{"formula": "orthorhombic Ba₃Ga₂As₄", "sg": "#62", "xc": "HSEsol", "calculated band gap [eV]": 1.1}
{"formula": "monoclinic NaGaTeO₅", "sg": "#15", "xc": "r²SCANh", "calculated band gap [eV]": 3.6}
{"formula": "rocksalt indium monophosphide", "xc": "r2SCAN", "calculated band gap [eV]": 0.0, "measured": "InP (cubic (-43m), F-43m): band gap 1.35 eV"}
{"formula": "trigonal KTiIO₆", "sg": "#149", "xc": "HSE06", "calculated band gap [eV]": 3.9}
{"formula": "rhombohedral K₂Sn₂O₃", "sg": "#166", "xc": "HSE06", "calculated band gap [eV]": 1.8}
{"formula": "orthorhombic yttrium orthoborate", "sg": "#63", "xc": "DD-RSH-CAM with spin-orbit coupling", "calculated band gap [eV]": 9.0}
{"formula": "tetragonal PbZrO₄", "sg": "#88", "xc": "G0W0 with spin-orbit coupling", "calculated band gap [eV]": 3.1}
{"formula": "orthorhombic ScRh₂Sn₂", "sg": "#59", "xc": "r2SCAN", "calculated band gap [eV]": 0.0}
{"formula": "chalcopyrite cadmium tin diphosphide", "sg": "#122", "xc": "G0W0 with spin-orbit coupling", "calculated band gap [eV]": 1.1, "measured": "band gap 1.17 eV (chalcopyrite, 298 K, direct)"}
{"formula": "cubic CaPb₃Se₄", "sg": "#221", "xc": "HSE06", "calculated band gap [eV]": 0.7}
{"formula": "Sr2GeS4", "sg": "P21/m", "xc": "HSE06", "calculated band gap [eV]": 3.4}
{"formula": "beta-MgMoO4", "sg": "C2/m", "xc": "HSE06", "calculated band gap [eV]": 5.2, "measured": "band gap 4.97 eV (single crystal, optical absorption edge)"}
{"formula": "tetragonal MgCdSn₂P₄", "sg": "#82", "xc": "DD-r²SCANH with spin-orbit coupling", "calculated band gap [eV]": 1.8}
{"formula": "monoclinic HfTi₅C₄", "sg": "#12", "xc": "r2SCAN", "calculated band gap [eV]": 0.0}
{"formula": "triclinic AgTiF₆", "sg": "#2", "xc": "r²SCAN+U", "calculated band gap [eV]": 1.1}
{"formula": "orthorhombic Ba₃TaSb₃O", "sg": "#62", "xc": "r²SCAN+rVV10", "calculated band gap [eV]": 1.1}
{"formula": "orthorhombic disilver sulfide", "sg": "#63", "xc": "HSEsol", "calculated band gap [eV]": 1.9, "measured": "Ag2S (α, monoclinic): band gap 1.0 eV (298 K, approximate value)"}
{"formula": "monoclinic GaAlTe₃", "sg": "#9", "xc": "r2SCAN", "calculated band gap [eV]": 1.0}
{"formula": "Ho2Be2GeO7", "sg": "P-421m", "xc": "HSE06", "remark": "4f levels left out", "calculated band gap [eV]": 6.4}
{"formula": "monoclinic RbScSnO₄", "sg": "#12", "xc": "HSE06", "calculated band gap [eV]": 4.5}
{"formula": "Hg2SnGeP4", "sg": "I-4", "xc": "r2SCAN", "calculated band gap [eV]": 0.2}
{"formula": "Li4Ni3Sn3Sb2O16", "sg": "Cm", "xc": "r²SCAN+U", "calculated band gap [eV]": 1.3}
{"formula": "CNAS (Ca₃Al₃NbSi₂O₁₄)", "xc": "DD-RSH-CAM with spin-orbit coupling", "calculated band gap [eV]": 7.7}
{"formula": "chalcopyrite silver thioaluminate", "xc": "DD-RSH-CAM with spin-orbit coupling", "calculated band gap [eV]": 3.9, "measured": "band gap 3.13 eV (single crystal, room-temperature gap)"}
{"formula": "Na6SrBr8", "sg": "Fm-3m", "xc": "an optimally tuned hybrid with spin-orbit coupling", "calculated band gap [eV]": 7.4}
{"formula": "orthorhombic LiP₅", "sg": "#33", "xc": "HSE06+D3", "calculated band gap [eV]": 1.7}
{"formula": "orthorhombic potassium triiodide", "sg": "#62", "xc": "HSE06", "calculated band gap [eV]": 2.6}
{"formula": "tetragonal Cd₃BeS₄", "sg": "#121", "xc": "DD-RSH-CAM with spin-orbit coupling", "calculated band gap [eV]": 3.3}
{"formula": "olivine-type Mg₂SiSe₄", "xc": "HSE06", "calculated band gap [eV]": 3.1}
{"formula": "rhombohedral MnSnF₆", "sg": "#148", "xc": "HSE06", "calculated band gap [eV]": 4.0}
{"formula": "rhombohedral CoTi₃Se₆", "sg": "#148", "xc": "r2SCAN", "calculated band gap [eV]": 0.0}
{"formula": "Ra2BaO3", "sg": "P-3m1", "xc": "HSE06", "calculated band gap [eV]": 3.2}